{"formula": "ordered Sc0.75In0.25N", "sg": "Fmmm, orthorhombic", "xc": "GGA-PBEsol", "energy relative to the ordered Pmmm structure [meV per atom]": 2.245}
{"formula": "Zn2GaAl3O8", "sg": "Cm", "case": "-1.5% biaxial strain in the (010) plane", "xc": "DFT-LDA", "V/N [A^3/atom]": 10}
{"formula": "ordered Si0.5Ge0.5", "sg": "P3m1, trigonal", "case": "+2% uniaxial strain along [0001]", "xc": "GFN1-xTB (tight binding)", "V/N [A^3/atom]": 23}
{"formula": "LaLuO3", "sg": "C2/m, monoclinic", "xc": "GGA-PBEsol", "theoretical Eg (direct) [eV]": 3.901, "observed": "LaLuO3 (Pnma): optical gap = 5.6 eV (at an unstated temperature, on a single crystal)"}